[RPBE] half-Heusler TiNiGe (space group F-43m): calculated VBM–CBM gap = 0.68 eV
[HSE] trigonal AlInGa₂Sb₄ (space group #156), 1/1 superlattice: calculated VBM–CBM gap = 0.19 eV
[HSE06@PBE] CdMg3Se2S2 (space group Pm), 2 + 2 superlattice: calculated VBM–CBM gap = 2.92 eV
[r²SCAN] monoclinic LaScAg₂O₄ (space group #13), 2/2 superlattice: calculated VBM–CBM gap = 2.76 eV
[optB86b-vdW] NbOS, sheet, bilayer, 180° twist, O on top of S: calculated VBM–CBM gap = 0.00 eV
[HSE03] WMoS4 (space group P-6m2): calculated VBM–CBM gap = 1.21 eV; vs lab value: WMoS4 (alloy, P63/mmc): band gap 1.4 eV (photoluminescence at ambient conditions)
[GGA-PBEsol] Fe4PdPtNi2 (space group P4/mmm), 1 + 1 superlattice: calculated VBM–CBM gap = 0.00 eV
[HSE] WSSe, sheet, untwisted bilayer, S facing a hollow of the other layer: calculated VBM–CBM gap = 1.54 eV